{"compound": "MgVSn", "space_group": "#129", "system": "at 4 gigapascals", "method": "MS-PBEl", "N(E) within ~0.2 eV of EF [states/eV per atom]": 0.581}
{"compound": "Heusler MnCo2Ge", "method": "HSE06", "wavenumber of the lowest-lying optical phonon at the Brillouin zone centre (negative if imaginary) [1/cm]": 205.1}
{"compound": "CdBe2S2Se", "space_group": "#44", "method": "r2SCAN", "formation energy from the elements [eV atom⁻¹]": -0.97}
{"compound": "AlB4P5", "space_group": "#160", "method": "r²SCAN+SOC", "atomic volume [Å³/atom]": 13.3}
{"compound": "C4VMo7", "space_group": "#156", "method": "r2SCAN", "formation energy from the elements [eV atom⁻¹]": -0.18}
{"compound": "sodium tetrachloromercurate (Na2HgCl4)", "space_group": "#65", "method": "BEEF-vdW", "highest Gamma-point phonon wavenumber of the calculated cell [1/cm]": 195.4}
{"compound": "TaW2Ru2", "space_group": "#139", "method": "r2SCAN", "N(E) within ~0.2 eV of EF [states/eV per atom]": 1.009, "orientationally averaged unscreened plasma frequency [eV]": 4.296, "Drude plasma frequency for light polarized in the basal plane [eV]": 4.880, "Drude plasma frequency for light polarized along c [eV]": 2.781, "⟨ρλ⟩ (orientational average) [10⁻¹⁶ Ω m²]": 9.889, "(ρλ)_ab [10⁻¹⁶ Ω m²]": 7.875}
{"compound": "Ti3S5Se", "space_group": "#156", "method": "HSE06+D3(BJ)", "theoretical band gap Eg [eV]": 0.28}
{"compound": "MgTa3C", "space_group": "Pm-3m", "method": "LDA", "wavenumber of the lowest-lying optical phonon at the Brillouin zone centre (negative if imaginary) [1/cm]": 96.03}
{"compound": "AlBP2", "space_group": "#115", "method": "rMS-RPBEl", "atomic volume [Å³/atom]": 16.0}
{"compound": "Y2HfNbSi2", "space_group": "#115", "system": "in the Y2TaNbSi2 lattice", "method": "PBEsol", "N(E) within ~0.2 eV of EF [states/eV per atom]": 1.030, "orientationally averaged unscreened plasma frequency [eV]": 2.919, "Drude plasma frequency for light polarized in the basal plane [eV]": 3.101, "Drude plasma frequency for light polarized along c [eV]": 2.515, "⟨ρλ⟩ (orientational average) [10⁻¹⁶ Ω m²]": 17.14, "(ρλ)_ab [10⁻¹⁶ Ω m²]": 14.63}
{"compound": "EuAgTeF", "space_group": "#129", "method": "SevenNet-0 (machine-learned potential)", "formation energy from the elements [eV atom⁻¹]": -1.91}
{"compound": "Li2LaAlO4", "space_group": "#121", "method": "optB88-vdW", "average electron effective mass [m_0]": 1.09}
{"compound": "TiSnPtTe6", "space_group": "P3m1", "method": "rVV10", "atomic volume [Å³/atom]": 29.5}
{"compound": "Rb2MgCl2Br2", "space_group": "#139", "method": "LDA+U", "theoretical minimum direct band gap [eV]": 4.092}
{"compound": "SrOBr", "space_group": "C2/m", "system": "at 3 GPa", "method": "HISS", "theoretical band gap Eg [eV]": 5.46}
{"compound": "barium antimonate (BaSb2O6)", "space_group": "#55", "experiment": "BaSb2O6 (P-31m): volume = 15.59 Å³/atom (294 K, diffraction)", "method": "HISS", "atomic volume [Å³/atom]": 13.4}
{"compound": "dimanganese phosphide (Mn2P)", "space_group": "#140", "system": "shear strain of +1.2% between the [001] and [110] directions", "experiment": "unstrained Mn2P (P-62m): band gap = 0 eV (a metal, no gap)", "method": "HSE06", "theoretical band gap Eg [eV]": 0.00}
{"compound": "Lu3CuO6", "space_group": "#2", "method": "r²SCAN+rVV10", "theoretical band gap Eg [eV]": 0.64}
{"compound": "Zr2AlN", "space_group": "R-3m", "method": "MS0", "N(E) within ~0.2 eV of EF [states/eV per atom]": 0.358, "mean Fermi speed [10⁵ m/s]": 4.918}
{"compound": "B2 PdAl", "space_group": "Pm-3m", "method": "MEAM (force field)", "remark": "without LO-TO splitting", "ω_max(Γ) [1/cm]": 258}
{"compound": "NaBa4B3N6", "space_group": "Im-3m", "experiment": "volume = 17.72 Å³/atom (diffraction)", "method": "r2SCAN", "atomic volume [Å³/atom]": 17.7}
{"compound": "Ag3GaP2O8", "space_group": "#12", "method": "r2SCAN", "formation energy from the elements [eV atom⁻¹]": -1.68}
{"compound": "NbRuRhPt", "space_group": "Pmmm", "method": "PET-OMat-S (machine-learned potential)", "wavenumber of the lowest-lying optical phonon at the Brillouin zone centre (negative if imaginary) [1/cm]": 124.2}
{"compound": "HfTiAu2", "space_group": "P4mm", "method": "mBEEF", "theoretical band gap Eg [eV]": 0.00}
{"compound": "Mg6LaZr", "space_group": "P4/mmm", "method": "r2SCAN", "resistivity ρ at 300 K [μΩ cm]": 35.9}
{"compound": "Ba2LuFeO6", "space_group": "#225", "method": "AM05", "remark": "not the ground state; without LO-TO splitting", "ω_max(Γ) [1/cm]": 704}
{"compound": "CoSn2", "space_group": "I4/mcm", "experiment": "a = 6.35, c = 5.44 Å (C16)", "method": "r2SCAN", "a [Å]": 6.312, "unit-cell edge length c [Å]": 5.425, "ρ_calc [g/cc]": 9.106, "mean nearest-neighbour distance [Å]": 2.714, "shortest bond length from Co to its first coordination sphere [Å]": 2.712, "d_max from Co to its first coordination shell [Å]": 2.715}
{"compound": "GePtO4", "space_group": "#109", "method": "WC", "atomic volume [Å³/atom]": 10.3}
{"compound": "Ta3VC4", "space_group": "#221", "method": "PET-MAD-S 1.6 (machine-learned potential)", "atomic volume [Å³/atom]": 10.7}
{"compound": "GaSc2In3N6", "space_group": "P3m1", "method": "r2SCAN", "average electron effective mass [m_0]": 0.19}
{"compound": "NaZnP", "space_group": "P4/nmm", "method": "PBEsol", "formation energy from the elements [eV atom⁻¹]": -0.40}